Calculated properties

* Sr2ZrRuO6 (C2/m): MACE-MPA-0 (machine-learned potential) (remark: without LO-TO splitting) highest-frequency Γ mode without LO–TO splitting 715 cm-1
* Li2WO4 (Fd-3m): PBEsol cell volume per atom 10.8 Å³ per atom [experiment: Li2WO4 (C2/c): volume = 10.36 Å³/atom (diffraction)]
* NaNbS2 (P63/mmc): PBEsol C33 145.0 GPa, C44 44.71 GPa
* WHfSe2Te2 (P-6m2), on the lattice of WMoSe2Te2: PBE calculated bandgap energy 0.00 eV
* HfZrSe3Te (P3m1), (0001)-plane biaxial strain: -1.5%: optB88-vdW near-Fermi-level density of states (DOS, window half-width ≈ 0.2 eV) 0.191 states/eV per atom
* Ta2CrC3 (Immm): MACE-MPA-0 (machine-learned potential) bulk modulus B 308 GPa
* LiMgP (Pnma): PBEsol bulk modulus B 54 GPa
* LiZnN (P-43m): LDA bulk modulus B 121 GPa
* PbZrO3 (Amm2), +1.6% biaxial strain in the (010) plane, other dimensions held: LDA harmonic mean of the directional hole effective masses 0.588 mₑ, energy difference ΔE with respect to the unstrained lattice 6.846 meV per atom, ⟨σ∥⟩ (tension positive) 4.688 GPa
* Sb4GaVO10 (Cm), (001)-plane biaxial strain: -0.8%: PBE maximum distance from V to its first-shell neighbors 1.730 Å, strain along the (001) plane normal 0.190 %
* Ba4InNbO8 (C2/m): PBE (remark: doubtful) harmonic mean of the directional hole effective masses 1.864 mₑ
* rock-salt LiCl (Fm-3m), uniaxial [001] strain of +1.6%: PBEsol calculated bandgap energy 6.29 eV [experiment: unstrained LiCl (Fm-3m): band gap = 9.33 eV]
* AuSbAsCl (R3m): AM05 near-Fermi-level density of states (DOS, window half-width ≈ 0.2 eV) 0.664 states/eV per atom, mean Fermi velocity ⟨vF⟩ 4.953 10⁵ m/s
* MnB2 (P6/mmm): BLYP (remark: not the ground state) cell volume per atom 7.9 Å³ per atom [experiment: volume = 7.92 Å³/atom (diffraction)]
* α′-CoFe, (001)-plane biaxial strain: +2%: PBE cell volume per atom 11.7 Å³ per atom [experiment: unstrained CoFe (Pm-3m): volume = 11.66 Å³/atom (diffraction)]
* Hf3Mo3Sn2 (R32): PBEsol formation energy -0.16 eV/atom
* α-GeTe (R3m): CHGNet 0.3.0 (machine-learned potential) (remark: without LO-TO splitting) highest-frequency Γ mode without LO–TO splitting 47 cm-1 [experiment: highest zone-centre phonon = 140 cm⁻¹ (rhombohedral, A1 mode, Raman)]
* CsTlCoO2 (Cccm): PBE+U cell volume per atom 20.2 Å³ per atom
* fcc Mo: PBEsol near-Fermi-level density of states (DOS, window half-width ≈ 0.2 eV) 1.206 states/eV per atom, mean Fermi velocity ⟨vF⟩ 5.614 10⁵ m/s
* Ge5Si3 (R3m), uniaxial [0001] strain of +0.75%: GFN1-xTB (tight binding) cell volume per atom 23.6 Å³ per atom
* Mg2TiFe3O8 (C2/c): r2SCAN magnetic moment 0.00 μB/atom
* HfNbP2 (P-6m2), +0.75% uniaxial strain along [1-100]: PBE near-Fermi-level density of states (DOS, window half-width ≈ 0.2 eV) 0.423 states/eV per atom
* Ga2SbPAs2 (I-4m2): PW91 calculated bandgap energy 0.00 eV
* CdMg2SeTe2 (P3m1): PBEsol harmonic mean of the directional hole effective masses 0.288 mₑ, isotropic shear modulus μ (Hill approximation) 13.48 GPa, VRH Young's modulus 36.44 GPa, C11 63.17 GPa, C12 31.97 GPa
* In2AlN3 (Imm2), uniaxial [001] strain of -1.2%: PBEsol lowest zone-centre optic mode frequency (negative when imaginary) 109.2 cm-1
* Ge2Si3C5 (P3m1), -3% biaxial strain in the (0001) plane: PET-OMat-S (machine-learned potential) cell volume per atom 10.6 Å³ per atom
* RuCo2NiSi8 (Cm), uniaxial [001] strain of +2%: PET-OMat-S (machine-learned potential) energy difference ΔE with respect to the unstrained lattice -6.068 meV per atom, applied uniaxial stress (σ > 0 for tension) -0.976 GPa
* PbTi2HfO6 (P4/mmm): WC (remark: doubtful: it includes the strain energy of another functional's geometry) formation energy -2.64 eV/atom
* Zr3TiS5Se3 (P3m1): rVV10 (remark: doubtful: the gap is so narrow that the bands may be inverted) harmonic mean of the directional hole effective masses 0.186 mₑ
* zinc-blende CdS: PBE cell volume per atom 26.1 Å³ per atom [experiment: volume = 24.81 Å³/atom (diffraction)]
* Ge2As2Te5 (P3m1), P3m1-type order, 29% pairs of dissimilar atoms: LDA near-Fermi-level density of states (DOS, window half-width ≈ 0.4 eV) 0.176 states/eV per atom
* Al2PAs (P3m1): PBEsol C33 158.9 GPa, C44 33.28 GPa, Hill-averaged Poisson ratio 0.279, HV (empirical estimate) 6.185 GPa, polycrystalline longitudinal sound velocity 6.600 km/s, transverse wave speed cT in a polycrystalline solid 3.652 km/s